Calculated properties

CoSe2 (space group P-3m1)
functional: r2SCAN+rVV10
volume per atom: 17.7 Å³ per atom
experiment: CoSe2 (Pa-3): volume 16.76 Å³/atom (diffraction)

ScHf$_7$NiPd$_9$Sn$_8$ (space group R3m, no. 160)
functional: DFT (r2SCAN)
volume per atom: 19.9 Å³ per atom

Si$_2$BAs (space group P-42c, no. 112)
functional: DFT (r2SCAN)
volume per atom: 16.3 Å³ per atom

SrGaS3 (space group C2)
functional: DFT (r2SCAN)
volume per atom: 23.9 Å³ per atom

YIn$_3$O$_3$ (space group P3m1, no. 156), spin-unpolarized
functional: DFT (r2SCAN)
volume per atom: 18.0 Å³ per atom

Ca$_2$Au$_2$O$_3$ (space group C2/m, no. 12)
functional: DFT (r2SCAN)
volume per atom: 18.3 Å³ per atom

Mo3B (space group P-4m2)
functional: DFT (r2SCAN)
volume per atom: 13.0 Å³ per atom

Y$_2$Mg$_3$P$_4$ (space group P2/m, no. 10)
functional: DFT (r2SCAN)
volume per atom: 21.3 Å³ per atom

CeScCdH$_7$ (space group C2/m, no. 12)
functional: DFT (r2SCAN)
volume per atom: 10.0 Å³ per atom

Ag2MgSiTe4 (space group I-4)
functional: r2SCAN+rVV10
volume per atom: 30.7 Å³ per atom

La$_2$TiVO$_6$ (space group C2/m, no. 12)
functional: hybrid DFT (HSE06)
volume per atom: 12.2 Å³ per atom

MgTaSbO6 (space group P-31m)
functional: r2SCAN+rVV10
volume per atom: 11.5 Å³ per atom